Experiment gives Ba2SmInTe5 (Cmc21) a volume of 35.76 Å³/atom (153 K, diffraction). With revPBE+D3, we obtain for Ba2SmInTe5 (space group Cmc21) an atomic volume of 35.2 Å^3/atom.

Calculations on Sc3CrO6 (space group R-3) with r2SCAN+U yield an atomic volume of 11.4 Å^3/atom.